[r2SCAN meta-GGA] CePt5Si (space group P4/mmm): volume = 16.8 Å³/atom
[r2SCAN meta-GGA] hexagonal beryllium telluride (space group P63mc): volume = 22.6 Å³/atom
[GGA-PBEsol] Bi2HgSe2Cl4 (space group Pnnm): volume = 26.9 Å³/atom
[r2SCAN meta-GGA] tetragonal lithium tetrahydridogallate (space group I-4): volume = 14.1 Å³/atom
[r²SCAN+rVV10] tetragonal SrSbSe2F (space group P4/nmm): volume = 23.9 Å³/atom
[r2SCAN meta-GGA] tetragonal Au2Pd2Mg3H2 (space group I4/mmm): volume = 13.4 Å³/atom
[r²SCAN+rVV10] tetragonal gold tribromide (space group I4/mcm): volume = 31.1 Å³/atom; vs observed: AuBr3 (P21/c): volume 30.66 Å³/atom (diffraction)
[r2SCAN meta-GGA] trigonal Zr6CO2 (space group P-31m): volume = 16.2 Å³/atom
[r2SCAN meta-GGA] MgPdF4 (space group I-4): volume = 13.5 Å³/atom
[r2SCAN meta-GGA] tetragonal Ga3Zr (space group I4/mmm): volume = 17.2 Å³/atom; vs observed: volume 17.21 Å³/atom (diffraction)
[r2SCAN meta-GGA] rhombohedral Sn3Pt3Nb2 (space group R3m): volume = 20.6 Å³/atom
[r²SCAN+rVV10] orthorhombic vanadia (space group Cmm2): volume = 12.2 Å³/atom; vs observed: V2O5 (Pmmn): volume 12.80 Å³/atom (292 K, diffraction)